DFT results

Crystal & Symmetry & Case & Theory & Calculated minimum direct band gap [eV] & lab value \\
\hline
hexagonal LaCl$_{3}$ & P6$_{3}$/m, hexagonal & - & HSE06@PBE & 6.617 & optical gap = 6.53 eV (10 K, luminescence excitation spectrum) \\
2H-WS$_{2}$ & P6$_{3}$/mmc, hexagonal & 2D form, 3L & rev-vdW-DF2 & 1.834 & bulk WS2 (P63/mmc): smallest direct gap = 1.98 eV (300 K, A exciton transition energy, exciton binding not added) \\
MgO (0 0 1) surface & - & slab thickness = 12.6 Å & PBE+D2 & 3.686 & bulk MgO (rocksalt, Fm-3m): band gap = 7.67 eV (direct) \\
wurtzite ZnSe & P63mc & - & HSE06@PBE & 2.408 & band gap = 2.8 eV (wurtzite, 300 K, direct) \\
Zn$_{2}$CdTe$_{3}$ (1 0 0) surface & I$\bar{4}$m2, tetragonal & slab thickness = 6.6 Å & PBE & 1.670 & - \\
InAl2P3 & P3m1 & - & WC & 1.763 & - \\
InGaSb2 & - & (11-20) film, about 9 Å thick, with P for the outermost Sb & HSE06@PBE & 1.604 & - \\
zinc-blende ZnS & F-43m & (110) surface, 15.4 Å film & LDA & 2.142 & ZnS (sphalerite, F-43m): band gap = 3.8 eV (p-type) \\
monoclinic TaBiBa$_{2}$O$_{6}$ & - & - & HSE06@PBE & 3.693 & TaBiBa2O6 (R-3): band gap = 3.2 eV (film, 40 nm, optical absorption) \\
orthorhombic BaCl$_{2}$ (0 0 1) surface & - & slab thickness = 9.4 Å & LAK & 6.009 & - \\
rhombohedral Bi$_{2}$Se$_{3}$ & - & 2D form, 3L & PBE+D3(BJ) & 0.396 & Bi2Se3 (tetradymite-type, 6 quintuple layers, R-3m): optical gap = 0.5 eV (few layers, film, 6 layers, optical absorption) \\
orthorhombic MgSiN2 & Pna21 & - & HSE06@PBE & 5.937 & MgSiN2 (Pna21): smallest direct gap = 6.35 eV (film, optical transmittance) \\
δ-GaSe & P6$_{3}$mc, hexagonal & 2D form, 4L & r2SCAN+D3(BJ) & 1.714 & GaSe (P63mc): band gap = 3.0 eV (film, 2 layers, 77 K, scanning tunnelling spectroscopy) \\
Ca$_{2}$BaS$_{3}$ & P$\bar{3}$m1, trigonal & - & PBEsol & 2.417 & - \\
alpha-MoO3 & Pnma & sheet, 1 layer & vdW-DF2 & 2.427 & MoO3 (orthorhombic alpha-MoO3, Pnma): smallest direct gap = 3.2 eV (nanostructure, diffuse reflectance spectroscopy) \\
AlIn$_{3}$Sc$_{2}$N$_{6}$ (0 1 0) surface & C2/m, monoclinic & slab thickness = 14.4 Å & HSE06 & 1.238 & - \\
Al$_{2}$CTe (11$\bar{2}$0) surface & R3m, rhombohedral & slab thickness = 10.8 Å & PBEsol & 0.564 & - \\
bulk Janus 3R-MoSSe & - & - & r2SCAN+rVV10 & 1.683 & - \\
Si (1 1 1) surface & - & hydrogen-terminated film, 15.7 Å thick & HSEsol & 2.353 & bulk Si (diamond, Fd-3m): smallest direct gap = 3.4 eV (approximate) \\
NaSb & P21/c & (001) surface, 11.2 Å film & HSE06@PBE & 1.365 & bulk NaSb (P21/c): band gap = 0.82 eV \\
ZrMgN$_{2}$ (11$\bar{2}$0) surface & R$\bar{3}$m, rhombohedral & slab thickness = 8.0 Å & PBE & 0.841 & - \\
ScInO3 & R-3 & (0001) surface, 4.8 Å film & HSEsol & 3.546 & - \\
Ga$_{2}$AsN (0 1 0) surface & Cm, monoclinic & slab thickness = 10.7 Å & HSE06@PBE & 2.194 & - \\
HgZnSSe & P3m1 & (11-20) surface, 10.1 Å film & HSE06 & 1.934 & - \\
θ-Al2O3 & C2/m & (001) surface, 11.0 Å film & HSE06@PBE & 4.522 & bulk Al2O3 (hR10, R-3c): band gap = 8.7 eV (ceramic, >99% purity) \\
wurtzite InN & P63mc & (11-20) surface, 10.7 Å film & r2SCAN0 & 1.915 & bulk InN (P63mc): band gap = 0.7 eV (photoluminescence) \\
rocksalt BaO (1 1 0) surface & - & slab thickness = 11.7 Å & PBE & 1.747 & bulk BaO (NaCl type, Fm-3m): smallest direct gap = 3.98 eV (single crystal, 2 K, direct gap at X point) \\
SnSiO$_{4}$ & I$\bar{4}$, tetragonal & - & HSE06 & 5.213 & - \\
In$_{2}$AsSb (11$\bar{2}$0) surface & P3m1, trigonal & slab thickness = 6.8 Å & HSEsol & 1.544 & InAs0.50Sb0.50 (alloy, zinc blende, F-43m): band gap = 0.11 eV (film, 5 K, magneto-infrared transmission) \\
Hf2ZrS3Se3 & Cm & sheet, 3 layers & HSE06@PBE & 1.606 & - \\
antifluorite Rb$_{2}$S (1 1 1) surface & Fm$\bar{3}$m, cubic & slab thickness = 4.5 Å & r2SCAN & 2.313 & - \\
1T-HfS$_{2}$ & - & 2D form, 4L & PBE0@PBE & 3.568 & - \\